Task: estimate the r²SCAN+rVV10 result for monoclinic Mo₃WTe₂S₂Se₄ (Pm).
Answer: volume 21.5 Å³/atom

Task: estimate the r²SCAN result for tetragonal SrZrSb (I4/mmm).
Answer: volume 29.8 Å³/atom

Q: What does r²SCAN give for tetragonal WPt₄Ir₃ (I4/mmm)?
A: The volume is 14.9 Å³/atom.

Task: estimate the TM result for cubic LiTiPtGa (P4̄3m).
Answer: volume 14.1 Å³/atom

Q: What does HISS give for tetragonal Sc₄Bi₂PSe (P4/mmm)?
A: The volume is 23.2 Å³/atom.

Task: estimate the HSE result for monoclinic Cd₃BeS₂Te₂ (Pm) (-1.5% biaxial strain in the (001) plane).
Answer: volume 26.4 Å³/atom

Experiment gives SrO2 (I4/mmm) a volume of 13.76 Å³/atom (diffraction).
Q: What does r²SCAN+SOC give for tetragonal strontium dioxide (I4/mmm)?
A: The volume is 13.9 Å³/atom.

Task: estimate the r²SCAN result for tetragonal TiNb₄C₄ (I4/m) (-2% uniaxial strain along [110]).
Answer: volume 12.1 Å³/atom

Q: What does r²SCAN give for trigonal Gd₂CN₂O₂ (P3̄m1) (+0.8% biaxial strain in the (0001) plane)?
A: The volume is 14.7 Å³/atom.

Q: What does PET-OMat-S (machine-learned potential) give for tetragonal CrRh₂Pb (I4/mmm) (+1% biaxial strain in the (001) plane)?
A: The volume is 16.3 Å³/atom.

Task: estimate the GGA-PBEsol result for trigonal ordered Cd₀.₅Zn₀.₅S (P3m1).
Answer: volume 22.0 Å³/atom

Task: estimate the GGA-PBEsol result for Ti2PtSiGe (I4/m).
Answer: volume 15.0 Å³/atom